Calculated properties

ZrPt2S2Se4 (space group P3m1) by r2SCAN+D3(BJ) → lattice constant a 3.688 Å, c-axis lattice parameter 16.49 Å, density ρ 7.364 g/cm³, average distance from each atom to its closest neighbor 2.518 Å
lithium samarium palladium phosphide (LiSmPd2P2) (space group P-3m1), uniaxial strain ε = +1.2% along [1-100] by PBEsol → lattice constant a 4.130 Å, c-axis lattice parameter 6.578 Å, density ρ 7.453 g/cm³, average distance from each atom to its closest neighbor 2.533 Å, smallest first-neighbour distance of palladium 2.410 Å, longest Pd bond length in the first coordination shell 2.597 Å
cadmium bismuth sulfide (CdBi2S4) (space group R-3m), uniaxial strain ε = -1.5% along [1-100] by HSE06+D3 → lattice constant a 3.937 Å, c-axis lattice parameter 37.75 Å, density ρ 6.412 g/cm³, average distance from each atom to its closest neighbor 2.688 Å, smallest first-neighbour distance of sulfur 2.680 Å, longest S bond length in the first coordination shell 2.967 Å
Ni6ZnIn (space group P-6m2), spins ferromagnetic by r2SCAN → lattice constant a 5.166 Å, c-axis lattice parameter 4.131 Å, density ρ 9.258 g/cm³, average distance from each atom to its closest neighbor 2.495 Å
Ge7Si6C (space group R3m), at 12 GPa by r2SCAN → lattice constant a 3.690 Å, c-axis lattice parameter 63.79 Å, density ρ 4.562 g/cm³, average distance from each atom to its closest neighbor 2.222 Å, smallest first-neighbour distance of carbon 1.867 Å, longest C bond length in the first coordination shell 1.867 Å
Ta2Co intermetallic (space group I4/mcm), uniaxial strain ε = -0.8% along [001] by r2SCAN → lattice constant a 6.097 Å, c-axis lattice parameter 4.929 Å, density ρ 15.25 g/cm³, average distance from each atom to its closest neighbor 2.554 Å, smallest first-neighbour distance of tantalum 2.598 Å, longest Ta bond length in the first coordination shell 3.235 Å [observed: unstrained Ta2Co (I4/mcm): a = 6.116, c = 4.969 Å (diffraction)]
platinum nickel germanide (Pt3Ni4Ge4) (space group P3m1), uniaxial strain ε = +0.8% along [0001] by r2SCAN → lattice constant a 3.946 Å, c-axis lattice parameter 11.60 Å, density ρ 11.79 g/cm³, average distance from each atom to its closest neighbor 2.403 Å, smallest first-neighbour distance of platinum 2.422 Å, longest Pt bond length in the first coordination shell 2.920 Å
C14H22Cl2Cu2N4O2 (space group P-1), at 4 GPa by r2SCAN+D3(BJ) → lattice constant a 3.699 Å, b 8.060 Å, c-axis lattice parameter 12.42 Å, density ρ 2.190 g/cm³, average distance from each atom to its closest neighbor 1.227 Å, smallest first-neighbour distance of nitrogen 1.339 Å
YZnPb intermetallic (space group P63/mmc) by r2SCAN → lattice constant a 4.528 Å, c-axis lattice parameter 16.29 Å, density ρ 8.302 g/cm³, average distance from each atom to its closest neighbor 2.852 Å, smallest first-neighbour distance of zinc 2.728 Å, longest Zn bond length in the first coordination shell 2.949 Å
indium copper titanium chloride (InCuTiCl6) (space group P312), +0.75% (0001) biaxial strain by HSE06 → lattice constant a 6.499 Å, c-axis lattice parameter 6.802 Å, density ρ 2.930 g/cm³, average distance from each atom to its closest neighbor 2.464 Å, smallest first-neighbour distance of copper 2.558 Å, longest Cu bond length in the first coordination shell 2.558 Å
Cr3PtAu4 intermetallic (space group P2/m), uniaxial strain ε = -1.2% along [100] by PBEsol → lattice constant a 5.528 Å, b 3.964 Å, c-axis lattice parameter 5.631 Å, density ρ 15.33 g/cm³, average distance from each atom to its closest neighbor 2.742 Å, smallest first-neighbour distance of platinum 2.764 Å
Ta2Zn intermetallic (space group Fmmm), uniaxial strain ε = -1% along [010] by r2SCAN → lattice constant a 3.594 Å, b 4.271 Å, c-axis lattice parameter 13.12 Å, density ρ 14.10 g/cm³, average distance from each atom to its closest neighbor 2.790 Å, smallest first-neighbour distance of tantalum 2.790 Å